Simulation summary

Calculations on K2Mg(CO3)2 (R-3m) with LAK yield a B0 of 73 GPa. In the lab, it shows a bulk modulus of 57 GPa (single crystal, synchrotron single-crystal XRD in a diamond-anvil cell). With PBEsol, we obtain for matlockite-type BaClF (P4/nmm) a B0 of 48 GPa. In the lab, it shows a bulk modulus of 45 GPa (powder, high-pressure X-ray diffraction). Calculations on cubic Laves phase YAl2 with MS2 yield a B0 of 85 GPa. As measured, YAl2 (Fd-3m) has a bulk modulus of 80 GPa. With PBEsol, we obtain for CoS2 (Pa-3) a B0 of 140 GPa. Measurements on it find a bulk modulus of 118.3 GPa (cattierite, single crystal, isothermal, linear P-V fit to 3.6 GPa, static compression). Calculations on hexagonal close-packed Os with OFR2 yield a B0 of 433 GPa. In the lab, it shows a bulk modulus of 426 GPa. With MS2, Reuss's bound, as under hydrostatic pressure, we obtain for eitelite Na2Mg(CO3)2 a B0 of 71 GPa. In experiments on it, the bulk modulus is 68.6 GPa (single crystal, synchrotron single-crystal XRD in a diamond-anvil cell). Calculations on mullite-type BiMn2O5 with HSE06, Reuss's bound, as under hydrostatic pressure yield a B0 of 130 GPa. In the lab, it shows a bulk modulus of 138 GPa (synchrotron powder XRD in diamond anvil cell). With MS2, we obtain for B4C (Cm) a B0 of 252 GPa. In the lab, B4C (R-3m) shows a bulk modulus of 253.7 GPa (298 K). Calculations on hauerite (MnS2) with SCAN yield a B0 of 72 GPa. Experiment gives it a bulk modulus of 65.9 GPa (pyrite, powder, 300 K, synchrotron XRD in diamond anvil cell). With revTPSS, we obtain for skutterudite PrRu4P12 a B0 of 173 GPa. In the lab, PrRu4P12 (Im-3) shows a bulk modulus of 207 GPa (filled skutterudite). Calculations on rock salt NbC with optB86b-vdW yield a B0 of 310 GPa. When it is measured, the bulk modulus is 296 GPa. With r2SCAN0, we obtain for AlB2-type CrB2 (P6/mmm) a B0 of 230 GPa. Experiment gives it a bulk modulus of 228 GPa. With PBE0, we obtain for B2 NiAl a B0 of 172 GPa. Experiment gives it a bulk modulus of 166 GPa. Calculations on rock-salt PbTe (Fm-3m) with SCAN yield a B0 of 42 GPa. When it is measured, the bulk modulus is 40.9 GPa (cubic, 302 K). Calculations on R-phase BiFeO3 with PBE, Reuss's bound, as under hydrostatic pressure yield a B0 of 89 GPa. As measured, it has a bulk modulus of 100 GPa (powder, synchrotron XRD in a diamond anvil cell at room temperature). Calculations on skutterudite CoP3 with r²SCAN yield a B0 of 158 GPa. When CoP3 (Im-3) is measured, the bulk modulus is 152 GPa (skutterudite). Calculations on rock salt AgBr (Fm-3m) with rev-vdW-DF2 yield a B0 of 46 GPa. Measurements on AgBr (Fm-3m) find a bulk modulus of 40.7 GPa (298 K, adiabatic). With r2SCAN+rVV10, under hydrostatic pressure, we obtain for Mn3O4 (I41/amd) a B0 of 147 GPa. Measurements on it find a bulk modulus of 137 GPa (hausmannite, powder, isothermal, pressure derivative assumed 4, static compression). Calculations on EuPO4 (P21/c) with HSE06+D3 yield a B0 of 132 GPa. When EuPO4 (P21/c) is measured, the bulk modulus is 127 GPa (polycrystal). Calculations on FeOCl (Pmmn) with vdW-DF-cx, under hydrostatic pressure yield a B0 of 17 GPa. In the lab, it shows a bulk modulus of 45 GPa (FeOCl type, 6 K, XRD equation of state). Calculations on NaCl-type SrTe with vdW-DF3-opt2 yield a B0 of 36 GPa. Experiment gives it a bulk modulus of 40 GPa (powder, high-pressure X-ray diffraction). With optB88-vdW, we obtain for LuNi2B2C (I4/mmm) a B0 of 190 GPa. With PBEsol, Reuss's bound, as under hydrostatic pressure, we obtain for α-As2Te3 (C2/m) a B0 of 29 GPa. In the lab, it shows a bulk modulus of 24 GPa (powder, high-pressure X-ray diffraction). With AM05, we obtain for C54 TiSi2 (Fddd) a B0 of 158 GPa. In experiments on it, the bulk modulus is 148.9 GPa (single crystal, Hill average of Nakamura's measured elastic constants). Calculations on cubic elpasolite Cs2KMnF6 with r2SCANh yield a B0 of 39 GPa. With revPBE+D3, we obtain for magnesium indium sulfide (MgIn2S4) (Imma) a B0 of 73 GPa. With rev-vdW-DF2, we obtain for dolomite (CaMg(CO3)2) a B0 of 94 GPa. In experiments on it, the bulk modulus is 94.9 GPa (dolomite, ordered, single crystal, ultrasonic). Calculations on rutile NiF2 (P42/mnm) with vdW-DF2 yield a B0 of 104 GPa. Experimentally, NiF2 (P42/mnm) has a bulk modulus of 120.7 GPa (adiabatic). With r²SCAN, we obtain for infinite-layer LaNiO2 a B0 of 160 GPa. Calculations on manganese tungsten oxide (MnWO4) (P2/c) with r²SCAN yield a B0 of 139 GPa. In experiments on it, the bulk modulus is 131 GPa (single crystal, high-pressure single-crystal diffraction of Macavei and Schulz). With vdW-DF2, we obtain for rock salt CaSe (Fm-3m) a B0 of 46 GPa. Measurements on it find a bulk modulus of 52 GPa (298 K, isothermal). With PBE, we obtain for orthorhombic PbHfO3 (Pbam) a B0 of 118 GPa. In experiments on PbHfO3 (Pbam), the bulk modulus is 142 GPa (orthorhombic perovskite).